WC gives LaPt2Zn2 [I4/mmm] a DOS near EF (about ±0.2 eV) of 0.449 states/eV per atom. DFT-r2SCAN predicts that MgAgAlSe3 [Cm] (ordering with Cm symmetry, 57% of pairs unlike) has an atomic volume of 25.4 A^3/atom. MVS predicts that VNi8 [I4/mmm] (remark: doubtful) has a magnetization M of 0.33 μB/atom. DFT-PBEsol gives Ti5WCo4 [P4/mmm] (at 2.5 GPa) an atomic volume of 13.0 A^3/atom. HSE06+D3 predicts that C28H12F4N4O2S2 [P-1] (at 3 GPa) has a unit-cell parameter a of 6.550 Å, a unit-cell parameter b of 7.582 Å, a c lattice constant of 11.27 Å, a ρ of 1.888 g/cm3, an average nearest-neighbor distance ⟨dNN⟩ of 1.233 Å and a shortest center-to-vertex distance in the F coordination polyhedron of 1.325 Å. Measurements on C28H12F4N4O2S2 (P-1) find a = 7.971, b = 11.72, c = 7.066 Å (single crystal, 298 K, single-crystal X-ray diffraction, on the paper's own axes). MACE-MPA-0 (machine-learned potential) predicts that Ba2LaSbO6 [P4/mmm] has a bulk modulus B of 101 GPa. optPBE-vdW predicts that Co3Al2 [P4/mmm] has an E_f of -0.45 eV/atom. DFT-r2SCAN gives TiWMn [I4mm] ((110) biaxial strain, ε = +1%) a unit-cell parameter a of 3.000 Å, a c lattice constant of 9.503 Å, a ρ of 11.13 g/cm3, an average nearest-neighbor distance ⟨dNN⟩ of 2.564 Å, a shortest center-to-vertex distance in the Ti coordination polyhedron of 2.601 Å and a longest center-to-vertex distance in the Ti coordination polyhedron of 3.218 Å. MACE-MPA-0 (machine-learned potential) predicts that rutile GeO2 [P42/mnm] has an elastic tensor component C44 of 138.6 GPa, a Poisson's ratio (Hill) of 0.238, an aggregate compressional wave velocity VP of 7.955 km/s, a transverse sound velocity vt of the polycrystalline aggregate of 4.666 km/s and a θD^el of 721.4 K. Experiment gives GeO2 (P42/mnm) a C44 of 161.5 GPa (single crystal, ultrasonics), a Poisson's ratio of 0.256 (rutile, 293 K, Hill average of single-crystal elastic constants, ultrasonic pulse), a longitudinal speed of sound of 8.56 km/s (rutile, 293 K, Hill average of single-crystal elastic constants, ultrasonic pulse), a transverse speed of sound of 4.85 km/s (rutile, polycrystal) and a Debye temperature of 773.3 K (rutile, 293 K, from elastic constants, Hill average of single-crystal elastic constants, ultrasonic pulse). GLLB-SC predicts that AlAsO4 [C2221] (-2% biaxial strain in the (001) plane) has a harmonic mean of the directional hole effective masses of 3.009 mₑ. DFT-HSE06 predicts that BaF2 [P4/nmm] has a calculated electronic band gap of 8.48 eV. Measurements on BaF2 (Fm-3m) find a band gap of 10.5 eV. rev-vdW-DF2 gives AuBi [Pmma] a calculated electronic band gap of 0.00 eV. DFT-HSE06 predicts that AuCu2Hg [I-4m2] (remark: without LO-TO splitting) has a highest-frequency Γ mode without LO–TO splitting of 151 cm-1. DFT (LDA) gives MnCo2Sn [Fm-3m] a DOS near EF (about ±0.2 eV) of 0.323 states/eV per atom, a ⟨vF⟩ of 5.305 10⁵ m/s, a spin polarization ratio near the Fermi energy of 78.64 %, a largest on-site spin moment of 3.058 Bohr magnetons, a magneto-crystalline anisotropy energy per atom (positive values indicate an easy axis) of 0.000 meV per atom and a MAE per unit volume (positive for easy-axis anisotropy) of 0.000 MJ/m³. Experimentally, MnCo2Sn (Fm-3m) has an ordered moment of 3.6 μB (L2_1, for Mn). DFT-r2SCAN predicts that YAs [Pm-3m] (with the lattice vectors of YSb) (remark: doubtful) has a ⟨vF⟩ of 4.190 10⁵ m/s. DFT-PBEsol predicts that W3CrO12 [I4mm] (with the lattice vectors of W3MoO12) has an optical reflectance for 589 nm light of 33.01 %, a refractive index at 589 nm of 2.810, a refractive index at 193 nm of 0.941 and an Im(ñ) at 193 nm of 1.212. DFT-r2SCAN predicts that Cs3RhF6 [R-3] (remark: doubtful) has a CBM effective mass of 2.22 mₑ. DFT-PBEsol gives Ti6CoNi [P-6m2] an optical reflectance for 589 nm light of 56.99 %, a refractive index at 589 nm of 3.812, an Im(ñ) at 589 nm of 3.506, a refractive index at 193 nm of 0.894 and an Im(ñ) at 193 nm of 1.990. PBEsol+SOC predicts that Ca2In6Cd [P-3m1] (with the lattice vectors of Sr2In6Cd) has a DOS near EF (about ±0.2 eV) of 0.416 states/eV per atom. PET-OMAD-S+D3(BJ) (machine-learned potential) predicts that P4S9 [P21/c] (-2% axial strain in the [100] direction) has an atomic volume of 21.9 A^3/atom. In the lab, unstrained P4S9 (P21/c) shows a volume of 25.03 Å³/atom (diffraction). EAM (force field) predicts that Co3Pt5 [Pmm2] has an atomic volume of 13.6 A^3/atom. SevenNet-l3i5 (machine-learned potential) predicts that SrNiPb2 [Cmcm] has an atomic volume of 27.7 A^3/atom. DFT-r2SCAN gives In4Al2P3Sb2As [R3] ((10-10) biaxial strain, ε = -0.75%) an energy relative to the unstrained structure of 1.177 meV per atom and a mean in-plane stress σ∥ (positive = tensile) of -0.918 GPa. rVV10 gives C5H5Cl3Hf [P21/m] (at 1.5 GPa) an atomic volume of 13.3 A^3/atom. DFT-HSE06 gives NbW2Re4 [I4mm] a calculated electronic band gap of 0.00 eV. DFT-HSE06 predicts that Pb2ZnS2Se [Cmc21] (-1.5% (001) biaxial strain, out-of-plane dimension fixed) has a calculated lowest direct bandgap of 2.155 eV. DFT-PBEsol predicts that Mg2Pb3S3Se2 [Imm2] ((001) biaxial strain, ε = +1%) has a CBM effective mass of 0.24 mₑ. LAK gives CsRb2RhO4 [I-4m2] a calculated electronic band gap of 0.20 eV. DFT-PBEsol predicts that Hf4IrZn3 [Pmmm] (remark: without LO-TO splitting) has a highest-frequency Γ mode without LO–TO splitting of 209 cm-1. DFT-r2SCAN predicts that Hf3NbC2Si2 [P-6m2] (remark: doubtful) has a relative energy E_rel (reference: P3m1 ordering) of -2.664 meV per atom. DFT-HSE06 gives Cu2CdGeS2Te2 [Fmm2] (-0.75% uniaxial strain along [001]) an atomic volume of 24.2 A^3/atom. DFT-r2SCAN predicts that SrScF5 [Immm] has an atomic volume of 17.5 A^3/atom.